DFT results

RhO2 [P42/mnm] by LDA (VWN) => density of states within about 0.4 eV of the Fermi level 0.571 states/eV per atom
Te8Se [C2], (100) surface, 3.7 Å film by PBEsol => mean distance to the nearest neighbour 2.733 Å, distance between the film's outermost nuclei 1.883 Å, shortest distance between two atoms 2.609 Å
rock salt rubidium hydride [Fm-3m, #225] by PBE => mean electronic relative permittivity 2.809, long-wavelength refractive index (mean over directions) 1.676, birefringence (extraordinary less ordinary index) 0.000
Ge2MoSi4W2 [Fmm2, #42], neutral V_{Ge} defect, 27-atom host supercell by r2SCAN+SOC => density of states within about 0.4 eV of the Fermi level 0.354 states/eV per atom
(010) Al4AsP3 surface [Cm, #8], 3.9 Å thin film by PBE (remark: doubtful: it includes the strain energy of another functional's geometry) => surface energy 0.69 J/m²
(010) CN2Nb3 surface [Immm, #71], 8.8 Å thin film by PBE => surface energy 1.27 J/m²
Cd3Se2Te [P3m1, #156] by r²SCAN => computed widest gap near the Fermi level 0.553 eV, computed gap between filled and empty levels 0.553 eV
(11-20) HfN2Ti surface [P-6m2, #187], 4.6 Å thin film by PBEsol => density of states within about 0.2 eV of the Fermi level 0.652 states/eV per atom
(10-10) wurtzite zinc monoxide surface [P63mc, #186], 5.7 Å thin film by PBE+D4 => electron affinity 4.53 eV [expt.: electron affinity = 4.6 eV ((10-10) face)]
Nb2O5 (diniobium pentoxide) [Pmmn, #59], (010) surface plane, 6.5 Å thin film by PBEsol => surface energy 0.82 J/m²
(11-20) CuIInP surface [R3m, #160], 18.6 Å thin film by PBE (remark: doubtful: it includes the strain energy of another functional's geometry) => surface energy 0.34 J/m²
Sc4Se3Te3 [P2/m, #10], free-standing 2D crystal, 2-layer-thick film by LDA => electron affinity 5.23 eV
CoIrSi2 [Pmc21, #26] by PBE => lattice constant a 3.025 Å, lattice constant b 6.215 Å, lattice constant c 5.491 Å, density 9.889 g/cm³, mean distance to the nearest neighbour 2.310 Å, shortest distance between two atoms 2.271 Å
Sn3Se2S4 [P-1], sheet, 2 layers by r2SCAN+D3(BJ) => cleavage energy 0.29 J/m²
AsI2Sr2Tl [P-6m2, #187], at a (0001) biaxial strain of +0.75%, indices referred to the ordered structure's axes by PBE => lattice constant a 4.601 Å, lattice constant c 12.92 Å
Au4CuInNi6 [Pmm2, #25] by PBEsol => volume 15.2 Å³ per atom